Calculated properties

Compound; Symmetry; System; Method; Remark; Result; lab value
SrMn2As2; P-3m1; -; DFT (LDA); not the ground state; "density of electronic states g(E) within roughly 0.2 eV on either side of the Fermi level 0.734 states/eV per atom; spin polarization P close to the Fermi level 20.91 %; maximum local spin moment 1.837 μ_B"; SrMn2As2 (trigonal CaAl2Si2-type, P-3m1): ordered moment = 3.6 μB (for Mn, neutron diffraction)
Ni3Cu3Si2; R-3m; -; DFT (r2SCAN); -; density of electronic states g(E) within roughly 0.2 eV on either side of the Fermi level 0.377 states/eV per atom; -
HfNiGeSi; Pmn21; -; WC; -; density of electronic states g(E) within roughly 0.2 eV on either side of the Fermi level 0.317 states/eV per atom; -
TaSi3Ge4; P-43m, No. 215; -; revTPSS; -; density of electronic states g(E) within roughly 0.2 eV on either side of the Fermi level 0.447 states/eV per atom; -
LiPd2Sn; Fm-3m, No. 225; -; DFT (r2SCAN); -; "density of electronic states g(E) within roughly 0.2 eV on either side of the Fermi level 0.370 states/eV per atom; Fermi-surface average of v_F 9.303 10⁵ m/s"; -
AuAg3; Pmmn; +2.4% uniaxial strain along [010]; DFT-PBEsol; -; "density of electronic states g(E) within roughly 0.2 eV on either side of the Fermi level 0.238 states/eV per atom; longitudinal stress in uniaxial tension (+) or compression (−) 3.343 GPa"; -
RhIrO4; Cmmm; -1% biaxial strain in the (100) plane; PW91; -; "density of electronic states g(E) within roughly 0.2 eV on either side of the Fermi level 0.535 states/eV per atom; E_strain 4.210 meV/atom; average in-plane normal stress (+ tensile, − compressive) -6.484 GPa"; -
BaCaRu2O6; P4/mmm; at 10 GPa; DFT (r2SCAN); -; "density of electronic states g(E) within roughly 0.2 eV on either side of the Fermi level 0.230 states/eV per atom; spin polarization P close to the Fermi level -67.96 %; maximum local spin moment 1.416 μ_B"; -